{"compound": "Ru2As2TeSe", "space_group": "P-1", "method": "MS-B86bl", "conduction-band effective mass [m₀]": 0.90}
{"compound": "orthorhombic InBPSb", "space_group": "Pmmm", "method": "hybrid DFT (HSE06)", "remark": "doubtful: it includes the strain energy of another functional's geometry", "formation enthalpy [eV per atom]": 1.0}
{"compound": "monoclinic BiSeI", "space_group": "P21/m", "system": "(100) in-plane biaxial strain of +0.5%", "method": "rev-vdW-DF2", "conduction-band effective mass [m₀]": 0.21}
{"compound": "tetragonal Mg2STe", "space_group": "I-42d", "method": "DFT-LDA", "second-order elastic constant C33 [GPa]": 58.33, "second-order elastic constant C44 [GPa]": 21.62, "Poisson's ratio (Hill)": 0.364, "isotropic aggregate V_P [km s⁻¹]": 4.572, "v_t (polycrystal) [km s⁻¹]": 2.116, "θ_D from elastic constants [K]": 236.2}
{"compound": "triclinic C11H8BrN3O", "space_group": "P-1", "system": "under 3 GPa pressure", "method": "r2SCAN+rVV10", "hole effective mass (harmonic mean over directions) [m₀]": 1.854}
{"compound": "trigonal MgCd4Zn3Te8", "space_group": "P3m1", "method": "MS-B86bl", "remark": "doubtful: it includes the strain energy of another functional's geometry", "formation enthalpy [eV per atom]": -0.5}
{"compound": "tetragonal RbCl2", "space_group": "I4/mmm", "system": "(110) in-plane biaxial strain of +1.5%", "method": "BEEF-vdW", "conduction-band effective mass [m₀]": 1.69}
{"compound": "tetragonal GdBi2O4Cl", "space_group": "P4/mmm", "method": "DFT (PBEsol)", "lattice constant a [Å]": 3.867, "c [Å]": 8.876, "mass per unit volume [g cm⁻³]": 8.440, "mean nearest-neighbour distance [Å]": 2.388, "smallest first-neighbour distance of bismuth [Å]": 2.229, "d_max from Bi to its first coordination shell [Å]": 2.229, "observed": "a = 3.876, c = 8.922 Å (diffraction)"}
{"compound": "orthorhombic Mg8SeTe7", "space_group": "Pmm2", "method": "hybrid DFT (HSE06)", "theoretical energy gap [eV]": 3.1}
{"compound": "tetragonal FeCo3Al2", "space_group": "P4/mmm", "system": "under uniaxial strain of -0.5% in the [001] direction", "method": "DFT (PBEsol)", "uniaxial stress σ (positive in tension) [GPa]": -0.989}
{"compound": "monoclinic TiPtNi2Si4", "space_group": "Pm", "system": "under uniaxial strain of -2% in the [001] direction", "method": "WC", "N(E) within ~0.2 eV of E_F [states/eV per atom]": 0.567, "total energy per atom referenced to zero strain [meV per atom]": 1.889, "uniaxial stress σ (positive in tension) [GPa]": -2.245}
{"compound": "B19 MoIr", "method": "r2SCAN+SOC", "N(E) within ~0.2 eV of E_F [states/eV per atom]": 0.669, "⟨v_F⟩ [10⁵ m/s]": 5.276}
{"compound": "monoclinic Pb2Si3O8", "space_group": "C2/m", "method": "MACE-MPA-0 (machine-learned potential)", "volume per atom [Å³ per atom]": 13}
{"compound": "triclinic C10H16N2O8Pd", "space_group": "P1", "system": "under 0.5 GPa pressure", "method": "evGW0@PBEsol", "theoretical lowest direct band-gap energy E_dir [eV]": 5.682}
{"compound": "monoclinic InAl2NSb2", "space_group": "Cm", "system": "in the InGa2NSb2 lattice", "method": "DFT (r2SCAN)", "mean nearest-neighbour distance [Å]": 2.248, "mean radius of the first coordination shell around the aluminum site [Å]": 2.058}
{"compound": "tetragonal Mn2CoInN", "space_group": "P4/mmm", "system": "(001) in-plane biaxial strain of +1%", "method": "DFT (PBEsol)", "magnetization M [μB/atom]": 0.7}